First-principles data

| Compound | Symmetry | System | Functional | Remark | Highest-frequency Γ mode without LO–TO splitting [cm⁻¹] | measured |
|---|---|---|---|---|---|---|
| stannous iodide | P3m1, #156 | - | r2SCAN+rVV10 | without LO-TO splitting | 152 | - |
| epsilon-iron monosilicide | - | +3% biaxial strain in (001), no Poisson relaxation | PET-MAD-S 1.6 (machine-learned potential) | without LO-TO splitting | 431 | unstrained FeSi (cubic, P213): highest zone-centre phonon = 466 cm⁻¹ (single crystal, 20 K, infrared reflectivity with Kramers-Kronig analysis) |
| AlGaBeSe₄ | I4̄, #82 | (001) in-plane biaxial strain of +0.8% | HSE06 | without LO-TO splitting | 491 | - |
| ordered Ga₀.₅Al₀.₅N | I4̄2d, #122 | (001) in-plane biaxial strain of -2.25% | PET-OMat-S (machine-learned potential) | without LO-TO splitting | 723 | - |
| ZrCo2P2 | P-3m1 | - | HSE06 | without LO-TO splitting | 422 | - |
| Al₂InN₃ | P3̄m1, #164 | at a pressure of 3 GPa | PBEsol | without LO-TO splitting | 712 | - |
| Nb₇Ge | Pm3̄, #200 | - | HISS | without LO-TO splitting | 292 | - |
| YZr2Rh3 | P4/mmm | - | PET-OMAD-S (machine-learned potential) | without LO-TO splitting | 209 | - |